How well do first-principles methods describe α-(UO2)2(C2O4)(OH)2·2H2O?

Volume. Calculations give 11.42 Å³/atom with r²SCAN+rVV10. Experiment gives 11.76 Å³/atom (diffraction).